Calculated properties

Within r2SCAN+rVV10, BaAg2Hg2O4 (space group P4/nbm) is found to have a formation energy from the elements of -1.0 eV/atom.
Within r²SCAN, CaO2 (calcium peroxide) (space group Pnma) is found to have a density ρ of 3.20 g/cc, an E_compound − E_competing phases of 28 meV/atom and an E_coh of 4.72 eV/atom. Measurements on CaO2 (I4/mmm) find a density of 3.23 g/cm³.
GdAl2 (space group P6/mmm) was studied in GGA-PBE, where its formation energy from the elements equals -0.5 eV/atom.
Within r²SCAN, NbNiSi (space group Pnma) is found to have a density ρ of 7.43 g/cc, an E_compound − E_competing phases of -47 meV/atom, an E_coh of 6.01 eV/atom and a D(E_F) of 0.61 per eV per atom.
Within r²SCAN, SrCaCu (space group R-3m) is found to have a density ρ of 2.94 g/cc and an E_coh of 2.65 eV/atom.
defect chalcopyrite manganese gallium selenide was studied in r2SCAN+rVV10, where its formation energy from the elements equals -0.8 eV/atom.
Within r²SCAN, Mg2TaNi3 (space group P-3m1) is found to have a density ρ of 8.12 g/cc, an E_compound − E_competing phases of 80 meV/atom, an E_coh of 4.37 eV/atom and a D(E_F) of 0.69 per eV per atom.
Within r2SCAN+rVV10, K2Cu2TiS4 (space group P42/mcm) is found to have a magnetization M of 0.0 μ_B/atom.
Within HSE06, Rb3(BF4)(BH4)2 (space group Imm2) is found to have a calculated E_g^dir of 7.50 eV.
Within r²SCAN, Eu2CCl2 (space group P-3m1) is found to have a formation energy from the elements of -1.3 eV/atom.
Within r2SCAN linear response, Monte Carlo, KVBr3 (space group P63/mmc) is found to have a T_N (linear response) of 59 K.
BaPbZrO4 (space group Cm) was studied in HSE06, where its calculated band gap E_g equals 3.1 eV.
vacancy-ordered double perovskite cesium hexachlorostannate (space group Fm-3m) was studied in r2SCAN+rVV10, where its density ρ equals 3.65 g/cc, its E_compound − E_competing phases equals -95 meV/atom and its E_coh equals 3.32 eV/atom.
EuGe2 (space group P-3m1) was studied in GGA-PBE, where its magnetization M equals 2.3 μ_B/atom.
HfTaCo2 (space group Fm-3m) was studied in r²SCAN, where its average volume per atom equals 15 Å³/atom.
Within LDA, NiZr2NbTe6 (space group P6322) is found to have a density ρ of 7.82 g/cc and a D(E_F) of 0.77 per eV per atom.
NiTiCl6 (space group R-3) was studied in r2SCAN+U, where its shear elastic modulus equals 28 GPa and its E equals 66.4 GPa.
KH4BO4 (space group I-4) was studied in HSE06, where its calculated E_g^dir equals 7.54 eV.
LuCo3B2 (space group P6/mmm) was studied in GGA-PBE, where its magnetization M equals 0.0 μ_B/atom.
Within GGA-PBE, TlBr (space group Cmcm) is found to have an average volume per atom of 37 Å³/atom. Measurements on TlBr (Pm-3m) find a volume of 31.52 Å³/atom (diffraction).
Within r2SCAN+rVV10, NbSiCl8 (space group C2/m) is found to have a calculated band gap E_g of 1.4 eV.
Within r2SCAN+rVV10, KAsTe2 (space group R-3m) (remark: the crystal is unstable) is found to have an exothermicity of the O2 uptake reaction of 5.24 eV per molecule.
Within HSEsol, MgCuAs (space group Pnma) is found to have a calculated E_g^dir of 0.66 eV, a density ρ of 5.64 g/cc and an E_compound − E_competing phases of -66 meV/atom.
antifluorite magnesium silicide was studied in r2SCAN+rVV10, where its formation energy from the elements equals -0.2 eV/atom. Measurements on Mg2Si (Fm-3m) find a formation enthalpy of -0.23 eV/atom.
Within r²SCAN, Ca4PtO6 (space group R-3c) is found to have an average volume per atom of 13 Å³/atom. When it is measured, the volume is 12.87 Å³/atom (296 K, diffraction).
monoclinic MnC2O4·2H2O was studied in PBEsol+DMFT at 600 K, where its relative DMFT spectral weight of the magnetic ions at the poorer gap edge (taken as 0 for no gap or a gap set by a wide band) equals 0.0 % and its average long-lived magnetic moment of the Mn atoms from DMFT equals 4.9 Bohr magnetons.
Within r²SCAN, AcIr2 (space group Fd-3m) is found to have a density ρ of 16.87 g/cc, an E_compound − E_competing phases of -90 meV/atom, an E_coh of 6.54 eV/atom and a D(E_F) of 0.32 per eV per atom.
ordered MnSe0.25S0.75 (space group P-43m) was studied in r²SCAN, where its magnetization M equals 0.0 μ_B/atom.
Within r²SCAN, YPtGe2 (space group Immm) is found to have a calculated band gap E_g of 0.0 eV.
Within PBE0, alpha-strontium aluminate is found to have a calculated E_g^dir of 6.76 eV, a density ρ of 3.55 g/cc and an E_compound − E_competing phases of -10 meV/atom. As measured, SrAl2O4 (P21) has a band gap of 6.5 eV.
Within r²SCAN, LaRh2As2 (space group I4/mmm) is found to have a density ρ of 8.60 g/cc, an E_compound − E_competing phases of 77 meV/atom, an E_coh of 5.10 eV/atom and a D(E_F) of 0.90 per eV per atom.
Within r²SCAN, Na3NiO4 (space group Pmn21) is found to have a magnetization M of 0.0 μ_B/atom.